{"formula": "rhombohedral Zn7S4Se3", "sg": "R3m", "case": "R3m-ordered, unlike-pair fraction 14%", "xc": "r2SCAN", "cell volume per atom [A^3/atom]": 20.9}
{"formula": "HfPtGe", "sg": "P-62m", "case": "at 2 GPa", "xc": "MACE-MPA-0 (machine-learned potential)", "cell volume per atom [A^3/atom]": 16.9}
{"formula": "WMoSe2Te2", "sg": "P3m1", "case": "+4.5% shear strain between [11-20] and [0001]", "xc": "PBE+D3(BJ)", "average nearest-neighbor distance [Å]": 2.595, "d_min(Se–first shell) [Å]": 2.534, "distance from Se to its farthest first-shell neighbor [Å]": 2.551}
{"formula": "cubic Ag2TaNbO6", "sg": "Fm-3m", "xc": "SevenNet-l3i5 (machine-learned potential)", "cell volume per atom [A^3/atom]": 12.9}
{"formula": "hexagonal NbP", "sg": "P-6m2", "xc": "revPBE", "calculated band gap [eV]": 0.00, "measured": "NbP (I41md): band gap = 0 eV (a metal, no gap)"}
{"formula": "trigonal Mg2ZnO3", "sg": "P3m1", "case": "-1.6% equibiaxial strain in (0001)", "xc": "rigid-ion Morse (force field)", "cell volume per atom [A^3/atom]": 11.8}
{"formula": "tetragonal Hf4TaC5", "sg": "I4/mmm", "xc": "PBEsol", "density of electronic states g(E) within roughly 0.2 eV on either side of the Fermi level [states/eV per atom]": 0.190}
{"formula": "tetragonal MgMn3S4", "sg": "P-4m2", "xc": "SevenNet-0 (machine-learned potential)", "E_form [eV per atom]": -0.76}
{"formula": "tetragonal SrC2", "case": "+3% axial strain in the [001] direction", "xc": "PBEsol", "strain energy Es [meV atom⁻¹]": 8.222, "uniaxial stress (tension positive) [GPa]": 4.629}
{"formula": "trigonal GaAlN2", "sg": "P3m1", "xc": "PET-OMAD-S (machine-learned potential)", "remark": "without LO-TO splitting", "maximum zone-center phonon frequency (no LO-TO splitting) [1/cm]": 692}
{"formula": "IrO2", "sg": "Pa-3", "case": "+2% biaxial strain in the (111) plane", "xc": "PW91", "remark": "doubtful", "density of electronic states g(E) within roughly 0.4 eV on either side of the Fermi level [states/eV per atom]": 0.641}
{"formula": "rhombohedral NiSnO3", "sg": "R-3", "xc": "AM05", "CBM effective mass [m₀]": 0.24}
{"formula": "Rb2Te", "sg": "P63/mmc", "case": "at 6 GPa", "xc": "PET-MAD-S 1.6 (machine-learned potential)", "remark": "without LO-TO splitting", "maximum zone-center phonon frequency (no LO-TO splitting) [1/cm]": 149}
{"formula": "antiperovskite Li3OCl", "case": "+1.5% equibiaxial strain in (111)", "xc": "PET-OMAD-S+D3(BJ) (machine-learned potential)", "strain energy Es [meV atom⁻¹]": 2.147, "mean in-plane stress σ∥ (positive = tensile) [GPa]": 2.139}
{"formula": "tetragonal CuInSe2", "sg": "I-42d", "case": "at the lattice parameters of CuInS2", "xc": "r2SCAN+D3(BJ)", "calculated lowest direct bandgap [eV]": 0.460, "measured": "unstrained CuInSe2 (chalcopyrite, I-42d): band gap = 1.04 eV"}
{"formula": "hexagonal ScTi6Nb", "sg": "P-6m2", "case": "shear strain of +1.5% between the [1-100] and [0001] directions", "xc": "PBE", "density of electronic states g(E) within roughly 0.2 eV on either side of the Fermi level [states/eV per atom]": 1.118}
{"formula": "γ-InSe", "sg": "R3m", "case": "-1% uniaxial strain along [0001]", "xc": "PBE+D3(BJ)", "lattice parameter along the a axis [Å]": 4.045, "c-axis length [Å]": 24.67, "crystal density [g/cm3]": 5.524, "average nearest-neighbor distance [Å]": 2.662, "d_min(Se–first shell) [Å]": 2.661, "distance from Se to its farthest first-shell neighbor [Å]": 2.662, "measured": "unstrained InSe (rhombohedral, R3m): a = 4 Å (X-ray diffraction), density = 5.53 g/cm³"}
{"formula": "tetragonal La2NiAl8", "sg": "P4/mmm", "case": "shear strain of +3.38% between the [001] and [110] directions", "xc": "PBE", "calculated band gap [eV]": 0.00}
{"formula": "rhombohedral SnTiC2", "sg": "R-3m", "xc": "SevenNet-l3i5 (machine-learned potential)", "remark": "without LO-TO splitting", "maximum zone-center phonon frequency (no LO-TO splitting) [1/cm]": 646}
{"formula": "monoclinic Mo4S7Se", "sg": "Pm", "xc": "LDA", "calculated band gap [eV]": 0.62}
{"formula": "rhombohedral LiICl2", "sg": "R-3m", "case": "under 3 GPa", "xc": "r2SCAN+D3(BJ)", "calculated lowest direct bandgap [eV]": 2.031}
{"formula": "orthorhombic Ba2SrTi3O9", "sg": "Amm2", "case": "+1.2% equibiaxial strain in (001)", "xc": "rigid-ion Morse (force field)", "remark": "doubtful", "cell volume per atom [A^3/atom]": 12.8}
{"formula": "orthorhombic VNbO4", "sg": "Cmmm", "case": "+2% equibiaxial strain in (100)", "xc": "PBE", "distance from V to its farthest first-shell neighbor [Å]": 2.099, "out-of-plane strain ε⊥ for the (100) orientation [%]": -0.732}
{"formula": "monoclinic RuIr", "sg": "C2/m", "xc": "SCAN", "density of electronic states g(E) within roughly 0.2 eV on either side of the Fermi level [states/eV per atom]": 0.837, "Fermi velocity averaged over the Fermi surface [10⁵ m/s]": 6.823}